DFT-HSE06 run on Br₂FGeRb (space group P2₁/m), Bi-for-Ge substitution (Bi_Ge), substitution level 1/6 finished: computed maximum bandgap in the neighbourhood of the Fermi energy = 1.838 eV, computed occupied-unoccupied gap = 1.798 eV, net spin magnetization integrated over the cell = 1 Bohr magnetons, maximum local spin moment = 0.139 Bohr magnetons
DFT-r2SCAN run on InSnI3 (space group R-3) finished: ΔEf = -0.65 eV per atom
DFT (LDA) run on Fe3Ge (space group Fm-3m) finished: near-Fermi-level density of states (DOS, window half-width ≈ 0.4 eV) = 0.971 states/eV per atom, spin polarisation near the Fermi level = -7.05 %, maximum local spin moment = 2.490 Bohr magnetons; vs measured: Fe3Ge (Pm-3m): ordered moment 2.2 μB (for Fe, by magnetisation measurements)
DFT-PBEsol run on As₄Au₂La₃, thin (010)-oriented layer, slab thickness of about 8 Å, indexed in the ordered cell, As atoms nearest the surface replaced with Bi finished: electron work function = 4.14 eV
r2SCAN+SOC run on AlSb₂Ti₅ (space group C2/c), neutral Ti antisite on the Al site (Ti_Al), 32-atom simulation cell, with respect to the elemental phases (remark: doubtful: it includes the strain energy of another functional's geometry) finished: ΔEf = 2.02 eV
DFT-PBEsol run on CoSn₂Zr₆ (space group P6̄2m), Hf-for-Zr substitution (Hf_Zr) (13-fold site), substitution level 1/18 finished: substitutional energy = 0.20 eV
r2SCAN+rVV10 run on S₈SnVW₂ (space group Imm2), neutral S vacancy (Vac_S) (site 4 of 4), supercell size: 24 atoms finished: average outward movement of the atoms coordinating the defect site = -0.284 Å, displacement d_max of the most displaced host atom = 2.006 Å
DFT-r2SCAN run on anti-CdI2-type ditantalum carbide, Ga-for-Ta substitution (Ga_Ta), 5.56% Ga-doped finished: cell parameter a = 3.105 Å, lattice constant c = 4.945 Å, average of the 3 shortest interatomic distances from the doping site = 2.414 Å, ΔV/V (per-atom volumes) = -0.281 %